{"formula": "InGa3Al2N6", "sg": "P-4m2", "case": "biaxial ε∥ = -1.5%, (001) plane", "xc": "HSE06@PBE", "calculated direct gap Eg,dir [eV]": 2.504}
{"formula": "inverse perovskite Ba3PbO", "sg": "Pm-3m", "case": "biaxial ε∥ = -2.4%, (001) plane", "xc": "B3LYP", "calculated direct gap Eg,dir [eV]": 0.562}
{"formula": "zinc-blende AlP", "sg": "F-43m", "xc": "GW (G₀W₀@PBEsol)", "calculated direct gap Eg,dir [eV]": 4.140, "lab value": "smallest direct gap 3.56 eV (300 K)"}
{"formula": "LaOBiS2", "case": "nanosheet", "xc": "r2SCAN+rVV10", "calculated direct gap Eg,dir [eV]": 1.135}
{"formula": "Ca2SbPO6", "sg": "Fm-3m", "case": "at 8 GPa", "xc": "HSE06@PBE", "calculated direct gap Eg,dir [eV]": 4.166}
{"formula": "Bi3SbTe6", "case": "nanosheet, under an in-plane biaxial strain of -1.5%", "xc": "HSE06", "calculated direct gap Eg,dir [eV]": 1.561}
{"formula": "zincblende ZnS", "sg": "F-43m", "xc": "PBE0@PBE", "calculated direct gap Eg,dir [eV]": 3.903, "lab value": "band gap 3.6 eV (sphalerite, at Γ)"}
{"formula": "half-Heusler TiCoAs", "case": "5 GPa", "xc": "GW (G₀W₀@PBE)", "calculated direct gap Eg,dir [eV]": 2.255}
{"formula": "Mo2S3Se", "sg": "P3m1", "xc": "PBE", "calculated direct gap Eg,dir [eV]": 1.300}
{"formula": "delta-HAlO2", "sg": "Pmn2_1", "case": "5 GPa", "xc": "SCAN", "calculated direct gap Eg,dir [eV]": 7.284}
{"formula": "LuAl3O6", "sg": "R3", "case": "under uniaxial strain of +1.6% in the [1-100] direction, other dimensions fixed", "xc": "HSEsol", "calculated direct gap Eg,dir [eV]": 6.425}
{"formula": "Pb2ZrTiO6", "sg": "Amm2", "xc": "GW (G₀W₀@PBE)", "calculated direct gap Eg,dir [eV]": 2.870}
{"formula": "AlSb", "sg": "F-43m", "xc": "PBE0@PBE", "calculated direct gap Eg,dir [eV]": 2.567, "lab value": "smallest direct gap 2.22 eV"}
{"formula": "BaSrTi2O6", "sg": "Pmm2", "case": "+1.6% [001] uniaxial strain", "xc": "r2SCAN", "calculated direct gap Eg,dir [eV]": 2.688, "lab value": "BaSrTi2O6 (alloy, Pm-3m): smallest direct gap 3.96 eV (film, optical transmittance)"}
{"formula": "CdCl2", "sg": "R-3m", "xc": "GW (G₀W₀@PBE)", "calculated direct gap Eg,dir [eV]": 5.520, "lab value": "band gap 6.4 eV (single crystal, near-normal-incidence reflectance)"}
{"formula": "CdTeMoO6", "case": "nanosheet, under an in-plane biaxial strain of +1.5%", "xc": "HSE06@PBE", "calculated direct gap Eg,dir [eV]": 4.989}
{"formula": "HfP2S6", "sg": "Fdd2", "case": "biaxial ε∥ = +1%, (001) plane", "xc": "HSE06@PBE", "calculated direct gap Eg,dir [eV]": 3.475}
{"formula": "SnSb2Se2Te2", "case": "nanosheet", "xc": "r2SCAN", "calculated direct gap Eg,dir [eV]": 0.572}
{"formula": "AuScO2", "sg": "R-3m", "xc": "LDA", "calculated direct gap Eg,dir [eV]": 1.656}
{"formula": "Ge2SbNbO6", "sg": "Amm2", "xc": "PBE0", "calculated direct gap Eg,dir [eV]": 3.303}
{"formula": "Ga6Al2TeSe7", "sg": "P3m1", "xc": "r2SCAN", "calculated direct gap Eg,dir [eV]": 1.085}
{"formula": "MgHgSeTe", "sg": "R3m", "case": "-4.5% [1-100] uniaxial strain", "xc": "PBEsol", "remark": "doubtful: the gap is so narrow that the bands may be crossed or inverted", "calculated direct gap Eg,dir [eV]": 0.040}
{"formula": "Ga4GeS8", "sg": "C2/m", "xc": "HSE06@PBE", "calculated direct gap Eg,dir [eV]": 1.544}
{"formula": "MgZn4SeTe4", "sg": "Imm2", "xc": "HSEsol", "calculated direct gap Eg,dir [eV]": 1.963}